First-principles data

At the r²SCAN level, Y2Ni7 (R-3m) shows a formation energy of -0.34 eV per atom.
At the r²SCAN level, ordered VTa$_{0.5}$Nb$_{0.5}$O$_{4}$ (Immm, no. 71) shows a formation energy of -2.83 eV per atom.
According to HSE06, Cu$_{8}$Pt$_{6}$CoFe (P$\bar{1}$, no. 2) (remark: doubtful: it includes the strain energy of another functional's geometry) has a formation energy of -0.23 eV per atom.
At the LDA level, TiTe (Pnma, no. 62) (remark: doubtful: it includes the strain energy of another functional's geometry) shows a formation energy of -0.74 eV per atom.
According to LDA, PbCdBr2I2 (C2/m) (remark: doubtful: it includes the strain energy of another functional's geometry) has a formation energy of -1.00 eV per atom.
According to WC, tetragonal KN$_{3}$ has a formation energy of -0.18 eV per atom. Experimentally, it has a formation enthalpy of -0.33 kcal/mol.
According to HSE06+D3(BJ), HfTiSnS6 (R3, No. 146) (remark: doubtful: it includes the strain energy of another functional's geometry) has a formation energy of -1.26 eV per atom.
At the LDA level, ZnTa$_{2}$Br$_{5}$Cl (Cm, no. 8) (remark: doubtful: it includes the strain energy of another functional's geometry) shows a formation energy of -1.03 eV per atom.
According to r2SCAN+rVV10, MgLaNi2As2 (P-3m1) has a formation energy of -0.86 eV per atom.
At the LDA level, Co$_{3}$Ti$_{2}$Ge (P6$_{3}$/mmc, no. 194) (remark: doubtful: it includes the strain energy of another functional's geometry) shows a formation energy of -0.49 eV per atom.
At the r²SCAN level, Hf$_{4}$CN$_{3}$ (P$\bar{3}$m1, no. 164) shows a formation energy of -1.63 eV per atom.
According to optB88-vdW, MgBaSi (Pnma, no. 62) (remark: doubtful: it includes the strain energy of another functional's geometry) has a formation energy of -0.49 eV per atom.
According to SevenNet-0 (machine-learned potential), Sn$_{5}$Sr$_{3}$ (Cmcm, no. 63) has a formation energy of -0.61 eV per atom.
According to PBEsol, ordered Zn$_{0.25}$Hg$_{0.75}$Te (P$\bar{4}$3m, no. 215) has a formation energy of -0.22 eV per atom.
According to r²SCAN, Bi$_{2}$Zr$_{6}$Mg (P$\bar{6}$2m, no. 189) has a formation energy of -0.23 eV per atom.
At the HSE06 level, SrPdP (P-6m2) (remark: doubtful: it includes the strain energy of another functional's geometry) shows a formation energy of -1.11 eV per atom.
According to HSE06, AuTiZr$_{2}$ (P4/mmm, no. 123) (remark: doubtful: it includes the strain energy of another functional's geometry) has a formation energy of -0.28 eV per atom.
At the OFR2 level, Nb5Ru (Cmmm) (remark: doubtful: it includes the strain energy of another functional's geometry) shows a formation energy of -0.16 eV per atom.
According to HSE06, CdPo (F$\bar{4}$3m, no. 216) (remark: doubtful: it includes the strain energy of another functional's geometry) has a formation energy of -0.40 eV per atom.
At the PBEsol level, Ni$_{3}$Ti$_{2}$Si$_{4}$ (Cmce, no. 64) shows a formation energy of -0.79 eV per atom.
According to optB86b-vdW, SnIn$_{2}$Ag$_{2}$ (P4/mbm, no. 127) (remark: doubtful: it includes the strain energy of another functional's geometry) has a formation energy of 0.04 eV per atom.
At the HSE06 level, Ca2Nb2O7 (C2/m) shows a formation energy of -3.03 eV per atom. Experimentally, Ca2Nb2O7 (P21) has a formation enthalpy of -3346 kJ/mol (298.15 K).
According to optB88-vdW, AlRhRuTi (F$\bar{4}$3m, no. 216) (remark: doubtful: it includes the strain energy of another functional's geometry) has a formation energy of -0.96 eV per atom.
According to PBEsol, ordered Cd$_{0.25}$Hg$_{0.25}$Zn$_{0.5}$SnSb$_{2}$ (C2, no. 5) has a formation energy of 0.03 eV per atom.
At the r²SCAN level, Cu8As (I4/mmm) shows a formation energy of 0.02 eV per atom.
At the PBEsol level, ZnCa$_{3}$Sr (Cm, no. 8) shows a formation energy of -0.06 eV per atom.
At the r²SCAN level, LaCd$_{3}$MgSr$_{3}$ (I4/mmm, no. 139) shows a formation energy of -0.28 eV per atom.
At the PET-MAD-S 1.6 (machine-learned potential) level, Ag$_{7}$Pd$_{2}$Ba$_{3}$ (R$\bar{3}$m, no. 166) shows a formation energy of -0.27 eV per atom.
At the r2SCAN+D3(BJ) level, LuSbI$_{6}$ (C2, no. 5) shows a formation energy of -1.24 eV per atom.
According to r2SCAN+rVV10, Mn2ZrGe2 (I4/mmm) (remark: doubtful: it includes the strain energy of another functional's geometry) has a formation energy of -0.48 eV per atom.
According to HSE06, La2OSe2 (Cmc21) (remark: doubtful: it includes the strain energy of another functional's geometry) has a formation energy of -2.73 eV per atom.
At the HSE06 level, AlZn$_{2}$Pt$_{4}$La (R$\bar{3}$m, no. 166) (remark: doubtful: it includes the strain energy of another functional's geometry) shows a formation energy of -0.97 eV per atom.